First-principles data

Si2SnC (P31m, trigonal) | PW91 (remark: doubtful: it includes the strain energy of another functional's geometry) | formation energy per atom: 0.35 eV per atom
orthorhombic calcium chloride (Pnnm, orthorhombic) | DFT-PBEsol | formation energy per atom: -2.46 eV per atom [experiment: formation enthalpy = -795.7 kJ/mol (298 K, experimental value from the JANAF tables)]
ZrAsBr (P3m1) | rSCAN (remark: doubtful: it includes the strain energy of another functional's geometry) | formation energy per atom: -1.18 eV per atom
VHf3O8 (C2/m, monoclinic) | PW91 (remark: doubtful: it includes the strain energy of another functional's geometry) | formation energy per atom: -3.27 eV per atom
ordered Cd0.5Zn0.5O (R3m, rhombohedral) | PW91 (remark: doubtful: it includes the strain energy of another functional's geometry) | formation energy per atom: -1.23 eV per atom
germanium disulfide (GeS2) (P3221, trigonal) | DFT-PBEsol | formation energy per atom: -0.26 eV per atom [experiment: GeS2 (phase not stated): formation enthalpy = -125.4 kJ/mol (298 K)]
SrRbCO3F (P-6m2, hexagonal) | SevenNet-0 (machine-learned potential) | formation energy per atom: -2.47 eV per atom
In3NAs2 (P3m1) | MACE-MPA-0 (machine-learned potential) | formation energy per atom: 0.03 eV per atom
Al2Ga2NP3 (Cm, monoclinic) | DFT-PBE | formation energy per atom: -0.52 eV per atom
Al2InYO6 (R32, rhombohedral) | DFT-PBE | formation energy per atom: -2.72 eV per atom
Sn4Ag4La3 (Immm, orthorhombic) | DFT-PBEsol | formation energy per atom: -0.63 eV per atom
Y2CSe (R-3m) | MACE-MPA-0 (machine-learned potential) | formation energy per atom: -1.21 eV per atom
Sn4Te3S3Se2, sheet | DFT (LDA) (remark: doubtful: it includes the strain energy of another functional's geometry) | formation energy per atom: -0.23 eV per atom
1T-titanium diselenide | DFT (LDA) (remark: doubtful: it includes the strain energy of another functional's geometry) | formation energy per atom: -1.15 eV per atom
SnGeSeTe (R3m, rhombohedral) | DFT-r2SCAN (remark: doubtful: it includes the strain energy of another functional's geometry) | formation energy per atom: -0.20 eV per atom
ScAl3O6 (Cm) | DFT-PBE (remark: doubtful: it includes the strain energy of another functional's geometry) | formation energy per atom: -2.98 eV per atom
FeScCl6 (R3, rhombohedral), isolated sheet, layer number N = 1 | DFT (LDA) | formation energy per atom: -1.64 eV per atom
Cd2P3Cl (C2/c, monoclinic) | PET-OMat-S (machine-learned potential) | formation energy per atom: -0.41 eV per atom
Si5Ge4Sn (R3m) | DFT-r2SCAN | formation energy per atom: 0.07 eV per atom
ordered Mg0.25Cd0.75O (P3m1, trigonal) | SevenNet-0 (machine-learned potential) | formation energy per atom: -1.41 eV per atom
chalcopyrite copper indium diselenide (I-42d, tetragonal) | PBE+D3(BJ) (remark: doubtful: it includes the strain energy of another functional's geometry) | formation energy per atom: -0.38 eV per atom [experiment: formation enthalpy = -200 kJ/mol]
Ge2BiSbTeSe4 (Cm, monoclinic) | DFT-PBEsol (remark: doubtful: it includes the strain energy of another functional's geometry) | formation energy per atom: -0.18 eV per atom
Cd2SnO4 (Pbam) | DFT-PBEsol | formation energy per atom: -1.41 eV per atom
Sn2CuAu (P-3m1, trigonal) | DFT-PBE | formation energy per atom: -0.12 eV per atom